First-principles data

According to PBEsol+D3(BJ), AlGa₃P₄ [P-43m] has an average volume per atom of 20 Å³/atom.
According to PET-MAD-S 1.6 (machine-learned potential), AgIn [P3m1] has an average volume per atom of 21 Å³/atom.
At the rev-vdW-DF2 level, SnGeO₄ [Pnc2] shows an average volume per atom of 11 Å³/atom.
According to PBEsol, Sr₄TeS₃ [Pm-3m] has an average volume per atom of 29 Å³/atom.
At the PBEsol level, Na₂TaNbO₆ [P4/m] shows an average volume per atom of 12 Å³/atom.
According to MACE-MPA-0 (machine-learned potential), SnPb2SeTe2 [P-3m1] has an average volume per atom of 33 Å³/atom.
According to PET-OMat-S (machine-learned potential), LaY2 [P-6m2] has an average volume per atom of 34 Å³/atom.
When AlAs (F-43m) is measured, the volume is 22.67 Å³/atom (diffraction). At the PBE level, rock-salt AlAs [Fm-3m] shows an average volume per atom of 19 Å³/atom.
At the LDA level, Ba4BiSb [I4mm] shows an average volume per atom of 41 Å³/atom.
According to PET-OMat-S (machine-learned potential), CaMoS₂Cl [I-4m2] has an average volume per atom of 25 Å³/atom.
At the PBE level, SiGe [C2/m] shows an average volume per atom of 22 Å³/atom.
According to LDA, CdI2-type HfSe₂ has an average volume per atom of 23 Å³/atom.
According to PET-OMat-S (machine-learned potential), Cd8TeS3Se4 [R3m] has an average volume per atom of 29 Å³/atom.
At the PET-OMAD-S (machine-learned potential) level, AuCu2Sn3 [C2/m] shows an average volume per atom of 20 Å³/atom.
At the PET-OMAD-S (machine-learned potential) level, Pb₅Se₃Te₂ [C2/m] shows an average volume per atom of 30 Å³/atom.
According to PBEsol, Cs2Pb2Cl3IBr2 [Pmm2] has an average volume per atom of 39 Å³/atom.
At the LDA level, Ta₃Nb₄W [Pmmm] shows an average volume per atom of 17 Å³/atom.
Experimentally, Mg2As2O7 (C2/m) has a volume of 11.77 Å³/atom (diffraction). According to PBE, thortveitite-type Mg2As2O7 [C2/m] has an average volume per atom of 12 Å³/atom.
According to PBEsol, SrSnO₂ [P2₁/m] has an average volume per atom of 20 Å³/atom.
In the lab, MgSiO3 (Pbca) shows a volume of 10.40 Å³/atom (diffraction). According to rigid-ion Morse (force field), high-temperature clinoenstatite (MgSiO₃) [C2/c] has an average volume per atom of 11 Å³/atom.
At the SevenNet-l3i5 (machine-learned potential) level, In₂CO [P3m1] shows an average volume per atom of 17 Å³/atom.
According to PBEsol, ZrTaNb₄N₆ [Cm] has an average volume per atom of 11 Å³/atom.
According to PBE+D3(BJ), AsNbO₄ [Pmn2₁] has an average volume per atom of 15 Å³/atom.
In experiments on VO2 (P42/mnm), the volume is 9.77 Å³/atom (diffraction). According to PBEsol, rutile VO₂ [P4₂/mnm] has an average volume per atom of 10 Å³/atom.
According to MACE-MPA-0 (machine-learned potential), NbWMo [Fmm2] has an average volume per atom of 17 Å³/atom.
According to SevenNet-0 (machine-learned potential), SnGeSi2O8 [Pm] has an average volume per atom of 10 Å³/atom.
According to PBEsol, TiNbO₄ [Cmmm] has an average volume per atom of 11 Å³/atom.
At the PBEsol level, SrCdSnH₂ [P3m1] shows an average volume per atom of 18 Å³/atom.
When MgF2 (P42/mnm) is measured, the volume is 10.87 Å³/atom (diffraction). At the r2SCAN level, rutile MgF2 [P42/mnm] shows an average volume per atom of 11 Å³/atom.
At the PW91 level, Zr2SiGe3 [Cm] shows an average volume per atom of 18 Å³/atom.
At the PET-OMAD-S (machine-learned potential) level, NaSnSb [P6₃mc] shows an average volume per atom of 31 Å³/atom.
At the PET-OMAD-S+D3(BJ) (machine-learned potential) level, InGa₃N₄ [Cm] shows an average volume per atom of 12 Å³/atom.